Simulation summary

Cadmium replacing lutetium (Cd_Lu) in M'-LuO4Ta (1 in 4) was studied in N12, where its total magnetic moment per cell equals 0.999 μ_B and its largest single-site spin moment (m_max) equals 0.123 μ_B.
A (100) film of YbAu2Si2 (about 11 Å thick) was studied in SCAN+rVV10, where its work function Φ equals 4.6 eV.
Within HSE06, a (11-20) slab of As2BaCa (space group P-6m2) (14.2 Å film) is found to have an IP of 2.9 eV.
Cl substituting for C in Ni3C (space group R-3c) (1 in 8) was studied in r2SCAN, where its ΔE_sub equals 2.5 eV.
Within AM05, Co substituting for Pt in HfPtNi4 (space group F-43m) (1 in 4) (remark: doubtful: it includes the strain energy of another functional's geometry) is found to have a ΔE_sub of 1.9 eV.
Al substituting for Pt in L12 PtNi3 (space group Pm-3m) (1 in 8) was studied in AM05, where its DOS within ~0.4 eV of EF equals 1.511 states/eV per atom, its spin polarization ratio near the Fermi energy equals -50.19 %, its total magnetic moment per cell equals 16.9 μ_B and its largest single-site spin moment (m_max) equals 0.649 μ_B.
Within r2SCAN, neutral selenium on the tellurium site (Se_Te) in GeSeSnTe (space group Pm) (32-atom cell) is found to have a calculated highest occupied to lowest unoccupied eigenvalue gap of 0.139 eV.
A (100) slab of BaCo2Ge2 (space group I4/mmm) (4.0 Å film) was studied in MS0, where its calculated band-gap energy equals 0.0 eV.
NiO3Si (space group C2/c) was studied in rigid-ion Morse (force field), where its bulk modulus B equals 97 GPa.
A sheet of Be2H3BO5 (space group P1) (1 layer) was studied in LDA (remark: doubtful: it includes the strain energy of another functional's geometry), where its formation energy equals -2.1 eV atom⁻¹.
When undoped Mg3V2O8 (Cmce) is measured, the optical gap is 3.85 eV (fundamental absorption boundary, optical absorption). Within N12, Ge substituting for V in Mg3V2O8 (space group Cmce) (1 in 4) is found to have a calculated widest DOS gap near the Fermi level EF of 2.785 eV and a calculated highest occupied to lowest unoccupied eigenvalue gap of 0.000 eV.
Within PBEsol, IrSi7Y4 (space group Cmmm) (close pair) is found to have a DOS within ~0.4 eV of EF of 0.426 states/eV per atom.
A (010)-oriented film of Au4MgTi (about 9 Å thick ({001} on the underlying tetragonal axes), with Hg for the outermost Au) was studied in r2SCAN, where its DOS within ~0.2 eV of EF equals 0.754 states/eV per atom.
Within vdW-DF-cx, the (110) surface of NbPt2 (space group I4/mmm) (11.9 Å film) (remark: doubtful: it includes the strain energy of another functional's geometry) is found to have a surface energy γ of 2.2 J/m^2.
A (100) slab of RhTa8 (space group I4/mmm) (9.7 Å film) was studied in r2SCAN, where its work function Φ equals 3.9 eV.
Indium replacing tin (In_Sn) (site 2 of 2) in MgSn3 (space group I4/mmm) (1 in 24) was studied in PBEsol, where its DOS within ~0.4 eV of EF equals 0.487 states/eV per atom.
Within r2SCAN, indium replacing silicon (In_Si) in C3SiW4 (space group P63/mmc) (16.7% In) is found to have a DOS within ~0.4 eV of EF of 0.480 states/eV per atom.
The (110) surface of NpTe (space group Fm-3m) (8.6 Å film) was studied in HSE06 (remark: doubtful: it includes the strain energy of another functional's geometry), where its surface energy γ equals -0.2 J/m^2.
Within HSE06, La6RuPt2Pd (space group R3) is found to have a DOS within ~0.4 eV of EF of 0.652 states/eV per atom.
Zinc replacing gallium (Zn_Ga) (next to 1 N) in AlGa3NP3 (space group P3m1) (1 in 12) was studied in PBEsol (remark: doubtful), where its total magnetic moment per cell equals 0.086 μ_B and its largest single-site spin moment (m_max) equals 0.008 μ_B.
Si substituting for Pd in TiPdGe (space group P31m) (1 in 9) was studied in HSEsol, where its DOS within ~0.4 eV of EF equals 0.446 states/eV per atom.
Hafnium replacing titanium (Hf_Ti) (14-fold site) in TiW (space group I4/mmm) (1 in 16) was studied in PBEsol, where its DOS within ~0.4 eV of EF equals 1.315 states/eV per atom.
Al4CoGd2Ge2 (space group I4/mmm) was studied in r2SCAN, where its DOS within ~0.2 eV of EF equals 0.279 states/eV per atom, its spin polarization ratio near the Fermi energy equals -16.51 % and its largest single-site spin moment (m_max) equals 7.136 μ_B.
A two-dimensional (2D) nanosheet of HIOPb (space group C2/m) (1 layer) was studied in HSE06, where its calculated smallest valence-to-conduction band gap at the same k-point equals 3.601 eV.
As measured, MgO4Zn3 (alloy, P63mc) has a band gap of 3.83 eV (film, optical absorption). Within BEEF-vdW, nitrogen replacing oxygen (N_O) (site 1 of 4) in MgO4Zn3 (space group Pmc21) (12.5% N) (remark: doubtful) is found to have a calculated widest DOS gap near the Fermi level EF of 0.394 eV.
Within vdW-DF2, Cu2NiP3V18 (space group P3) (remark: doubtful: it includes the strain energy of another functional's geometry) is found to have a formation energy of -0.1 eV atom⁻¹.
Within r2SCAN, the (0001) surface of Mn3Co (space group P63/mmc) (5.8 Å film) is found to have a ⟨dNN⟩ of 2.440 Å, a slab thickness between the outermost nuclei of 4.809 Å and a shortest interatomic distance of 2.430 Å.
Within HSE06, a (010) slab of C3GeSi4 (space group Pmc21) (11.3 Å film) is found to have an IP of 5.5 eV.
AgGa6La (space group P4/mmm) was studied in r2SCAN, where its DOS within ~0.4 eV of EF equals 0.251 states/eV per atom.
Within PBEsol, zinc replacing germanium (Zn_Ge) in GaGeIr2Sr2 (space group P4mm) (1 in 4) is found to have a DOS within ~0.4 eV of EF of 0.438 states/eV per atom.
Cu2In2STe3 (space group C2) was studied in PET-OMat-S (machine-learned potential), where its volume per atom equals 29 Å^3/atom.
CoGaMnTa (space group F-43m) was studied in r2SCAN, where its length of lattice vector a equals 5.898 Å.